Computed values

Crystal  Space group  Theory  Remark  Result  experiment
rhombohedral Ti3Na2Cl8  No. 160  DFT-PBE  -  ΔE_f -1.60 eV atom⁻¹  -
cubic perovskite rubidium cadmium chloride  -  DFT-r2SCAN  -  net magnetization 0.00 μB per atom  -
monoclinic Na6Ge2O7  No. 5  DFT-HSE06  -  calculated E_g (direct) 4.64 eV  -
Mg3Hf2Ta2S8  P1  DFT-r2SCAN  -  ΔE_f -1.47 eV atom⁻¹  -
trigonal Pb2ZnNiLa2  No. 156  DFT-r2SCAN  -  bulk modulus K 63 GPa  -
tetragonal NiZnCs2O4  No. 82  r²SCAN+U  -  density ρ 5.22 g cm⁻³; decomposition energy ΔE_d (compound minus competing phases) 120 meV atom⁻¹  -
CuZnPS4  I-4  DFT-r2SCAN  -  density ρ 3.43 g cm⁻³; decomposition energy ΔE_d (compound minus competing phases) -18 meV atom⁻¹; cohesive energy of the solid 3.46 eV atom⁻¹  -
orthorhombic Pb3Te2Se  No. 44  DFT-HSE06  -  calculated band gap 0.95 eV  -
monoclinic NbFeBr6  No. 5  PBE+U  the magnetic order is undecided  net magnetization 0.38 μB per atom  -
La5ScSb3  I4/mmm  DFT-r2SCAN  -  V/N 31.6 Å3/atom  -
orthorhombic CuLi2K3S3  No. 59  DFT-r2SCAN  -  ΔE_f -1.21 eV atom⁻¹  -
NaCl-type gadolinium arsenide  -  DFT-r2SCAN  -  net magnetization 0.00 μB per atom  -
Mn5O9  C2/m  r²SCAN+U  -  V/N 10.1 Å3/atom  -
monoclinic Al3TlTe5  No. 9  DFT-r2SCAN  -  calculated E_g (direct) 2.39 eV  -
EuMgSi  Pnma  DFT-r2SCAN  -  bulk modulus K 50 GPa  -
CrVO4-type iron(III) vanadate  -  PBE+U  -  V/N 12.4 Å3/atom  volume = 11.86 Å³/atom (diffraction)